{"compound": "Hf1 Ir1 Ni1 Pt1", "space_group": "No. 47", "method": "GGA-PBEsol", "Poisson's ratio (Hill)": 0.287, "polycrystalline longitudinal elastic wave velocity v_l [km s⁻¹]": 4.849, "shear sound speed (polycrystalline) [km s⁻¹]": 2.649, "elastic Debye temperature θ_D [K]": 360.2}
{"compound": "Ag1 Al5", "space_group": "No. 47", "method": "HSE06", "average volume per atom [A^3/atom]": 17}
{"compound": "KAuO2", "space_group": "C2/m", "method": "HLE17", "conduction-band effective mass [m0]": 1.24}
{"compound": "γ′-Ni3Al", "space_group": "Pm-3m", "system": "+0.8% biaxial strain in the (001) plane", "method": "r²SCAN", "lowest zone-center optical phonon frequency (negative if imaginary) [cm-1]": 213.6}
{"compound": "B2 Br1 Cl1 O6 Sr4", "space_group": "No. 156", "method": "GGA-PBEsol", "bulk modulus B [GPa]": 57}
{"compound": "Ni2GaSb", "space_group": "P-6m2", "system": "on the lattice of Ni2SnSb", "method": "GGA-PBEsol", "DOS within ~0.2 eV of E_F [states/eV per atom]": 0.578, "average v_F [10⁵ m/s]": 5.993, "Drude ħω_p (rms average over x, y and z) [eV]": 6.230, "Drude plasma frequency for light polarized in the basal plane [eV]": 6.974, "intraband plasma energy for polarisation parallel to the c axis [eV]": 4.377, "direction-averaged ρλ [10⁻¹⁶ Ω m²]": 8.955}
{"compound": "B1 Ga2 Ru2 Y1", "space_group": "No. 123", "method": "GGA-PBEsol", "average volume per atom [A^3/atom]": 15}
{"compound": "Au3 Mg1 Zr2", "space_group": "No. 123", "system": "at the lattice parameters of MgTi2Au3", "method": "GGA-PBEsol", "DOS within ~0.2 eV of E_F [states/eV per atom]": 0.663}
{"compound": "Cd1 S2 Se2 Zn3", "space_group": "No. 38", "system": "at the lattice parameters of MgZn3S2Se2", "method": "evGW0@PBEsol", "theoretical band gap [eV]": 2.4}
{"compound": "S1 V1", "space_group": "No. 62", "system": "+0.5% equibiaxial strain in (001)", "lab value": "S1 V1 (Pnma): a = 5.854, b = 3.31, c = 5.825 Å (diffraction, on the paper's own axes); unstrained S1 V1 (phase not stated): density = 4.89 g/cm³ (specific gravity)", "method": "GGA-PBEsol", "cell length a [Å]": 5.799, "unit-cell parameter b [Å]": 3.166, "c [Å]": 5.691, "theoretical density [g/cm³]": 5.277, "mean NN distance [Å]": 2.306, "shortest S nearest-neighbour distance [Å]": 2.306}
{"compound": "Ca2 N3 Ta1", "space_group": "No. 15", "method": "r²SCAN+D3(BJ)-ATM", "theoretical direct gap E_g,dir [eV]": 2.110}
{"compound": "Ni1 Pt4", "space_group": "No. 87", "method": "PBEsol+DMFT", "maximum long-time d-shell magnetic moment in the paramagnetic phase [μ_B]": 0.429, "largest instantaneous d-shell magnetic moment [μ_B]": 1.055, "quasi-particle mass in units of the bare band mass": 1.340}
{"compound": "MgScPt", "space_group": "Cmcm", "system": "-3% biaxial strain in the (001) plane", "method": "r²SCAN+SOC", "DOS within ~0.2 eV of E_F [states/eV per atom]": 0.558, "total energy per atom referenced to zero strain [meV/atom]": 19.36, "⟨σ_∥⟩ (tension positive) [GPa]": -5.586}
{"compound": "Si1 Sr1", "space_group": "No. 166", "method": "GGA-PBEsol", "ρλ figure of merit for c-axis transport [10⁻¹⁶ Ω m²]": 78.41}
{"compound": "Cs1 Li1 S2 Zn1", "space_group": "No. 119", "method": "GGA-PBEsol", "highest Γ-point phonon frequency of the simulation cell [cm-1]": 434.5}
{"compound": "tetragonal zircon BiVO4", "space_group": "I41/amd", "method": "r²SCAN", "highest Γ-point phonon frequency of the simulation cell [cm-1]": 876.7}
{"compound": "Cl1 H2 Se1", "space_group": "No. 1", "method": "rVV10", "average volume per atom [A^3/atom]": 19}
{"compound": "C6 Li2 N6 Ru1 Zn1", "space_group": "No. 225", "method": "LDA", "conduction-band effective mass [m0]": 0.85}
{"compound": "Au1 Ga1 Mg1 Y1", "space_group": "No. 216", "system": "ε_[110] = +2%, uniaxial", "method": "TM", "theoretical band gap [eV]": 0.0}
{"compound": "Cd1 O2 Zn1", "space_group": "No. 26", "method": "r²SCAN", "lowest zone-center optical phonon frequency (negative if imaginary) [cm-1]": 54.36, "directionally averaged lattice thermal conductivity κ_L at room temperature [W/(m·K)]": 11.35, "isotopically pure lattice thermal conductivity κ_pure at room temperature, averaged over x, y and z [W/(m·K)]": 11.88}
{"compound": "PbZn3Se2Te2", "space_group": "R3m", "method": "PET-OMat-S (machine-learned potential)", "lowest zone-center optical phonon frequency (negative if imaginary) [cm-1]": 10.02}
{"compound": "Ge1 Li2 Pb1 Se4", "space_group": "No. 121", "method": "r²SCAN", "formation energy per atom [eV atom⁻¹]": -0.9}
{"compound": "Rb3Al2GaBi3H3", "space_group": "R3", "system": "+3% uniaxial strain along [1-100]", "method": "SevenNet-0+D3(BJ) (machine-learned potential)", "remark": "without LO-TO splitting", "top zone-centre optical mode [cm-1]": 1582}
{"compound": "Cu1 Lu1 Y2", "space_group": "No. 123", "method": "GGA-PBEsol", "single-crystal elastic constant C13 [GPa]": 41.79, "single-crystal elastic constant C33 [GPa]": 65.91, "single-crystal elastic constant C44 [GPa]": 39.01, "Drude ħω_p (rms average over x, y and z) [eV]": 3.707, "Drude plasma frequency for light polarized in the basal plane [eV]": 4.186, "intraband plasma energy for polarisation parallel to the c axis [eV]": 2.483}
{"compound": "C1 Cd1 N2", "space_group": "No. 166", "system": "ε_[11-20] = -0.75%, uniaxial", "method": "GGA-PBEsol", "remark": "without LO-TO splitting", "top zone-centre optical mode [cm-1]": 2020}
{"compound": "Cu1 La1 Ni1 Si1", "space_group": "No. 187", "method": "SCAN+rVV10", "DOS within ~0.2 eV of E_F [states/eV per atom]": 0.706}
{"compound": "Bi1 Cs1 F6 Rb2", "space_group": "No. 146", "system": "+0.5% equibiaxial strain in (0001)", "method": "r²SCAN", "lowest zone-center optical phonon frequency (negative if imaginary) [cm-1]": 62.31, "one-third of the trace of the high-frequency dielectric tensor": 2.176, "n_avg (long-wavelength limit, mean over directions)": 1.475, "Δn (n_e − n_o)": -0.017}
{"compound": "Al1 S1", "space_group": "No. 194", "method": "rVV10", "average volume per atom [A^3/atom]": 22}
{"compound": "As1 P5", "space_group": "No. 8", "method": "PET-MAD-S 1.6+D3(BJ) (machine-learned potential)", "remark": "without LO-TO splitting", "top zone-centre optical mode [cm-1]": 435}
{"compound": "Sr4AsBiO", "space_group": "I4mm", "method": "LDA", "remark": "doubtful: the k-mesh, or the interpolation on it, may be too coarse", "one-third of the trace of the high-frequency dielectric tensor": 9.824}
{"compound": "Al2 B1 P3", "space_group": "No. 119", "system": "under +2.25% shear between [001] and [110]", "method": "PET-OMat-S (machine-learned potential)", "total energy per atom referenced to zero strain [meV/atom]": 1.998, "shearing stress [GPa]": 1.579}
{"compound": "Cu1 Lu3 Sb2 Te2", "space_group": "No. 115", "method": "SOGGA", "average volume per atom [A^3/atom]": 34}